DFT results

PBEsol predicts that tetragonal Cr1 N2 Nb1 (P4/mmm) (under uniaxial strain of -1.5% in the [100] direction) has a net magnetization of 0.58 μ_B/atom.
PBE0+D4 predicts that monoclinic Cl4 Cu1 Ga1 (P2/m) has a computed direct band gap of 3.041 eV.
RPBE predicts that a nanosheet of ordered HfS1.5Se0.5 (in-plane uniaxial ε = +3%, ⊥ shortest lattice translation) has a computed direct band gap of 1.163 eV.
rev-vdW-DF2 predicts that monoclinic Hf1 S1 Se1 (C2/m) (P = 3 GPa) has a lowest q = 0 optical phonon frequency ν_opt (minus sign if imaginary) of 58.33 cm⁻¹.
LDA predicts that trigonal ordered Sn0.75Si0.25Se2 (P-3m1) (under biaxial strain of -2.25% in the (0001) plane) (remark: doubtful: the gap is so narrow that the bands may be crossed or inverted) has a computed direct band gap of 0.521 eV.
PET-OMat-S (machine-learned potential) predicts that trigonal Co7 Rh3 (P3m1) (under biaxial strain of -2% in the (0001) plane) has a total energy per atom referenced to zero strain of 13.37 meV atom⁻¹ and a direction-averaged in-plane stress σip (positive for tension) of -9.581 GPa.
SCAN predicts that CrI2 (P21) (+3% biaxial strain in the (010) plane) has a max. atomic spin moment ms of 3.813 μB. Measurements on unstrained CrI2 (Cmc21) find an ordered moment of 2.95 μB (for Cr, 8 K, time-of-flight neutron powder diffraction).
revTPSS predicts that rhombohedral C1 O1 Sn2 (R-3m) has a density of states N(E) averaged over approximately EF ± 0.2 eV of 0.374 states/eV per atom and a mean magnitude of the group velocity on the Fermi surface of 6.214 10⁵ m/s.